alpha-molybdenum disilicide (I4/mmm, tetragonal) by rev-vdW-DF2 -> polycrystalline shear modulus G 181 GPa, isotropic Young's modulus 419 GPa, Poisson coefficient ν in the isotropic approximation 0.160, elastic stiffness constant C11 396 GPa, elastic stiffness constant C12 111 GPa, elastic stiffness constant C13 87.6 GPa; vs experiment: shear modulus 164.8 GPa (tetragonal, sample density 5.991 g/cm3, about 96% dense), Young's modulus 407 GPa (ceramic, sintered), Poisson's ratio 0.17 (298 K, approximate value), C11 410 GPa (C11b, single crystal, 0 K values), C12 115 GPa (C11b, single crystal, 0 K values), C13 83.8 GPa
perovskite potassium nickel trifluoride (Pm-3m, cubic) by revTPSS -> polycrystalline shear modulus G 42.7 GPa, isotropic Young's modulus 109 GPa, Poisson coefficient ν in the isotropic approximation 0.278, elastic stiffness constant C11 159 GPa, elastic stiffness constant C12 43.3 GPa, elastic stiffness constant C13 43.3 GPa; vs experiment: shear modulus 45.6 GPa (cubic perovskite, 298 K, Hill average of measured single-crystal elastic constants, ultrasonic pulse), Poisson's ratio 0.273 (cubic perovskite, 298 K, Hill average of measured single-crystal elastic constants, ultrasonic pulse)
B1 lead telluride by RPBE -> polycrystalline shear modulus G 21.9 GPa, isotropic Young's modulus 54.1 GPa, Poisson coefficient ν in the isotropic approximation 0.234, elastic stiffness constant C11 90.1 GPa, elastic stiffness constant C12 5.9 GPa, elastic stiffness constant C13 5.9 GPa; vs experiment: shear modulus 22 GPa (cubic, 293 K, polycrystal average from single-crystal data), Young's modulus 56.9 GPa, Poisson's ratio 0.26, C11 105.3 GPa (rock salt, 300 K), C12 7.64 GPa (single crystal, 303.2 K)
rock-salt barium sulfide (Fm-3m, cubic) by vdW-DF2 -> polycrystalline shear modulus G 24.2 GPa, isotropic Young's modulus 60.6 GPa, Poisson coefficient ν in the isotropic approximation 0.250, elastic stiffness constant C11 88.6 GPa, elastic stiffness constant C12 16.2 GPa, elastic stiffness constant C13 16.2 GPa
cubic cesium lead chloride (Pm-3m, cubic) by MS2 -> polycrystalline shear modulus G 10.4 GPa, isotropic Young's modulus 27.4 GPa, Poisson coefficient ν in the isotropic approximation 0.317, elastic stiffness constant C11 57.4 GPa, elastic stiffness constant C12 8.7 GPa, elastic stiffness constant C13 8.7 GPa; vs experiment: shear modulus 5.67 GPa (cubic perovskite, 323 K, Hill average of single-crystal constants, pulse ultrasonic elastic constants), Poisson's ratio 0.373 (cubic perovskite, single crystal, 323 K, isotropic Hill average from single-crystal elastic constants, ultrasonic pulse)
AgAuTe4 (P2/c) by r2SCAN -> polycrystalline shear modulus G 18.3 GPa, isotropic Young's modulus 45.8 GPa, Poisson coefficient ν in the isotropic approximation 0.254, elastic stiffness constant C11 59.1 GPa, elastic stiffness constant C12 22.5 GPa, elastic stiffness constant C13 22.2 GPa
skutterudite rhodium triantimonide by OFR2 -> polycrystalline shear modulus G 58.8 GPa, isotropic Young's modulus 148 GPa, Poisson coefficient ν in the isotropic approximation 0.258, elastic stiffness constant C11 198 GPa, elastic stiffness constant C12 53.9 GPa, elastic stiffness constant C13 53.9 GPa
γ'-molybdenum monocarbide (P63/mmc, hexagonal) by HSEsol -> polycrystalline shear modulus G 147 GPa, isotropic Young's modulus 392 GPa, Poisson coefficient ν in the isotropic approximation 0.333, elastic stiffness constant C11 602 GPa, elastic stiffness constant C12 185 GPa, elastic stiffness constant C13 361 GPa; vs experiment: MoC (phase not stated): Poisson's ratio 0.2038 (298 K, sample density 7.60 g/cm3, not fully dense)
β-lithium gallate by r2SCAN+rVV10 -> polycrystalline shear modulus G 50.0 GPa, isotropic Young's modulus 128 GPa, Poisson coefficient ν in the isotropic approximation 0.283, elastic stiffness constant C11 183 GPa, elastic stiffness constant C12 76.7 GPa, elastic stiffness constant C13 59.9 GPa
cubic potassium niobate by BLYP -> polycrystalline shear modulus G 109 GPa, isotropic Young's modulus 268 GPa, Poisson coefficient ν in the isotropic approximation 0.231, elastic stiffness constant C11 354 GPa, elastic stiffness constant C12 71.6 GPa, elastic stiffness constant C13 71.6 GPa; vs experiment: C11 255 GPa (cubic, high-temperature cubic phase), C12 80 GPa (cubic, high-temperature cubic phase)
Pb5Ge3O11 (P3) by vdW-DF2 -> polycrystalline shear modulus G 20.5 GPa, isotropic Young's modulus 51.6 GPa, Poisson coefficient ν in the isotropic approximation 0.259, elastic stiffness constant C11 65.1 GPa, elastic stiffness constant C12 25.8 GPa, elastic stiffness constant C13 16.1 GPa; vs experiment: shear modulus 23.82 GPa (trigonal, single crystal, 298 K, Hill average of single-crystal constants, adiabatic, ultrasonic pulse), Poisson's ratio 0.249 (trigonal, single crystal, 298 K, Hill average of single-crystal constants, adiabatic, ultrasonic pulse), C11 68 GPa (298 K, ultrasonic), C12 25.7 GPa (298 K, ultrasonic), C13 18.9 GPa (298 K, ultrasonic)
rutile-type cobalt(II) fluoride by rVV10 -> polycrystalline shear modulus G 32.7 GPa, isotropic Young's modulus 89.3 GPa, Poisson coefficient ν in the isotropic approximation 0.366, elastic stiffness constant C11 124 GPa, elastic stiffness constant C12 104 GPa, elastic stiffness constant C13 90.9 GPa; vs experiment: shear modulus 37.71 GPa (rutile, 298 K, Hill average from single-crystal elastic constants, ultrasonic pulse), Poisson's ratio 0.347 (rutile, 298 K, Hill average from single-crystal elastic constants, ultrasonic pulse)
hexagonal As2 In2 Sr1 (P63/mmc, hexagonal) by HSE06 -> polycrystalline shear modulus G 32.9 GPa, isotropic Young's modulus 80.8 GPa, Poisson coefficient ν in the isotropic approximation 0.228, elastic stiffness constant C11 95.7 GPa, elastic stiffness constant C12 26.3 GPa, elastic stiffness constant C13 27.1 GPa
chalcopyrite CuAlS2 (I-42d) by MS2 -> polycrystalline shear modulus G 36.6 GPa, isotropic Young's modulus 96.5 GPa, Poisson coefficient ν in the isotropic approximation 0.318, elastic stiffness constant C11 117 GPa, elastic stiffness constant C12 70.7 GPa, elastic stiffness constant C13 74.2 GPa
wolframite indium tantalate by revPBE -> polycrystalline shear modulus G 64.6 GPa, isotropic Young's modulus 171 GPa, Poisson coefficient ν in the isotropic approximation 0.321, elastic stiffness constant C11 232 GPa, elastic stiffness constant C12 124 GPa, elastic stiffness constant C13 128 GPa
fcc gold by OFR2 -> polycrystalline shear modulus G 19.3 GPa, isotropic Young's modulus 55.8 GPa, Poisson coefficient ν in the isotropic approximation 0.444, elastic stiffness constant C11 181 GPa, elastic stiffness constant C12 159 GPa, elastic stiffness constant C13 159 GPa; vs experiment: shear modulus 28.5 GPa (fcc), Young's modulus 80 GPa, Poisson's ratio 0.42 (fcc), C11 196 GPa (single crystal), C12 157 GPa (fcc, single crystal, 298 K)
Be4B (P4/nmm) by MS2 -> polycrystalline shear modulus G 154 GPa, isotropic Young's modulus 340 GPa, Poisson coefficient ν in the isotropic approximation 0.103, elastic stiffness constant C11 382 GPa, elastic stiffness constant C12 -9.4 GPa, elastic stiffness constant C13 57.3 GPa; vs experiment: shear modulus 135 GPa (ceramic, contains BeO and BeB2 impurities and some porosity), Poisson's ratio 0.094 (ceramic, 1.5% voids)
hafnium nickel tin half-Heusler by r2SCAN+D4 -> polycrystalline shear modulus G 87.8 GPa, isotropic Young's modulus 218 GPa, Poisson coefficient ν in the isotropic approximation 0.241, elastic stiffness constant C11 270 GPa, elastic stiffness constant C12 76.0 GPa, elastic stiffness constant C13 76.0 GPa; vs experiment: shear modulus 65.9 GPa (half-Heusler, isotropic polycrystal, printed as c44, RUS), Young's modulus 161.1 GPa (half-Heusler, polycrystal, hot-pressed, RUS), Poisson's ratio 0.223 (half-Heusler, polycrystal, RUS)
tellurantimony (antimony telluride) by r2SCAN -> polycrystalline shear modulus G 12.1 GPa, isotropic Young's modulus 29.6 GPa, Poisson coefficient ν in the isotropic approximation 0.223, elastic stiffness constant C11 66.0 GPa, elastic stiffness constant C12 17.3 GPa, elastic stiffness constant C13 8.0 GPa; vs experiment: shear modulus 18 GPa (polycrystal, 300 K, resonant ultrasound), Young's modulus 45 GPa (polycrystal, 300 K, resonant ultrasound)
Hf2SnC MAX phase (P63/mmc) by HSEsol -> polycrystalline shear modulus G 97.8 GPa, isotropic Young's modulus 243 GPa, Poisson coefficient ν in the isotropic approximation 0.242, elastic stiffness constant C11 276 GPa, elastic stiffness constant C12 74.1 GPa, elastic stiffness constant C13 112 GPa; vs experiment: Young's modulus 237 GPa
B1 potassium iodide by optB86b-vdW -> polycrystalline shear modulus G 6.80 GPa, isotropic Young's modulus 17.4 GPa, Poisson coefficient ν in the isotropic approximation 0.281, elastic stiffness constant C11 34.2 GPa, elastic stiffness constant C12 2.7 GPa, elastic stiffness constant C13 2.7 GPa; vs experiment: shear modulus 6.21 GPa, Young's modulus 15.34 GPa (NaCl structure, polycrystal, 298 K, Voigt-Reuss-Hill average of single-crystal constants, from single-crystal elastic constants), Poisson's ratio 0.288 (rock salt, single crystal, 298 K, Hill average of single-crystal constants, ultrasonic pulse), C11 26.7 GPa (single crystal, 293 K, ultrasonic), C12 4.3 GPa (rocksalt)
vanadium aluminum carbide MAX phase by r2SCAN+D4 -> polycrystalline shear modulus G 141 GPa, isotropic Young's modulus 339 GPa, Poisson coefficient ν in the isotropic approximation 0.202, elastic stiffness constant C11 360 GPa, elastic stiffness constant C12 91.1 GPa, elastic stiffness constant C13 113 GPa; vs experiment: shear modulus 116 GPa, Young's modulus 235 GPa, Poisson's ratio 0.2 (211 MAX phase)
NaCl-type strontium selenide by HSE06 -> polycrystalline shear modulus G 28.9 GPa, isotropic Young's modulus 71.0 GPa, Poisson coefficient ν in the isotropic approximation 0.227, elastic stiffness constant C11 98.7 GPa, elastic stiffness constant C12 15.8 GPa, elastic stiffness constant C13 15.8 GPa
L12 trinickel aluminide by BEEF-vdW -> polycrystalline shear modulus G 83.9 GPa, isotropic Young's modulus 217 GPa, Poisson coefficient ν in the isotropic approximation 0.291, elastic stiffness constant C11 234 GPa, elastic stiffness constant C12 143 GPa, elastic stiffness constant C13 143 GPa; vs experiment: shear modulus 77.3 GPa (L1_2), Young's modulus 200 GPa, Poisson's ratio 0.305 (cubic L12, ceramic, 300 K), C11 224.3 GPa (cubic L12, single crystal), C12 149 GPa
face-centered cubic aluminum by vdW-DF2 -> polycrystalline shear modulus G 19.4 GPa, isotropic Young's modulus 52.4 GPa, Poisson coefficient ν in the isotropic approximation 0.353, elastic stiffness constant C11 84.2 GPa, elastic stiffness constant C12 47.3 GPa, elastic stiffness constant C13 47.3 GPa; vs experiment: shear modulus 26 GPa (bulk), Young's modulus 68.9 GPa (fcc), Poisson's ratio 0.345 (fcc), C11 108 GPa (fcc), C12 61.3 GPa (cubic, single crystal, 298 K)
Mg7Si4O14(OH)2 (C2) by BLYP -> polycrystalline shear modulus G 79.8 GPa, isotropic Young's modulus 196 GPa, Poisson coefficient ν in the isotropic approximation 0.231
cubic ZnTe (zinc telluride) (F-43m, cubic) by HSE06+D3 -> polycrystalline shear modulus G 25.0 GPa, isotropic Young's modulus 65.1 GPa, Poisson coefficient ν in the isotropic approximation 0.300, elastic stiffness constant C11 75.3 GPa, elastic stiffness constant C12 43.7 GPa, elastic stiffness constant C13 43.7 GPa; vs experiment: shear modulus 23.5 GPa, Young's modulus 61.1 GPa, Poisson's ratio 0.3 (isotropic average of measured elastic constants), C11 71.1 GPa (298 K), C12 40.7 GPa (300 K)
pyrite-type platinum diantimonide (Pa-3, cubic) by HSE06 -> polycrystalline shear modulus G 74.7 GPa, isotropic Young's modulus 187 GPa, Poisson coefficient ν in the isotropic approximation 0.249, elastic stiffness constant C11 259 GPa, elastic stiffness constant C12 56.5 GPa, elastic stiffness constant C13 56.5 GPa; vs experiment: C11 260 GPa (pyrite, single crystal, 298 K, ultrasonic pulse-echo), C12 68 GPa (pyrite, single crystal, 298 K, ultrasonic pulse-echo)
fluorite-type AuIn2 by AM05 -> polycrystalline shear modulus G 21.9 GPa, isotropic Young's modulus 59.2 GPa, Poisson coefficient ν in the isotropic approximation 0.350, elastic stiffness constant C11 90.4 GPa, elastic stiffness constant C12 53.3 GPa, elastic stiffness constant C13 53.3 GPa
LiCaAlF6 (P-31c) by SCAN -> polycrystalline shear modulus G 40.5 GPa, isotropic Young's modulus 104 GPa, Poisson coefficient ν in the isotropic approximation 0.286, elastic stiffness constant C11 136 GPa, elastic stiffness constant C13 60.1 GPa, elastic stiffness constant C33 113 GPa; vs experiment: Young's modulus 110 GPa (single crystal)
fcc nickel by rev-vdW-DF2 -> polycrystalline shear modulus G 99.1 GPa, isotropic Young's modulus 257 GPa, Poisson coefficient ν in the isotropic approximation 0.297, elastic stiffness constant C11 294 GPa, elastic stiffness constant C12 170 GPa, elastic stiffness constant C13 170 GPa; vs experiment: shear modulus 77 GPa (approximate), Young's modulus 210 GPa (approximate), Poisson's ratio 0.31 (293 K), C11 246.5 GPa (cubic, single crystal, 298 K), C12 147.3 GPa (single crystal, 293 K, adiabatic)
ErVO4 (I41/amd) by revPBE -> polycrystalline shear modulus G 49.5 GPa, isotropic Young's modulus 131 GPa, Poisson coefficient ν in the isotropic approximation 0.322, elastic stiffness constant C11 217 GPa, elastic stiffness constant C12 43.0 GPa, elastic stiffness constant C13 80.7 GPa; vs experiment: C11 256.6 GPa (Brillouin scattering), C12 53 GPa (Brillouin scattering), C13 79 GPa (Brillouin scattering)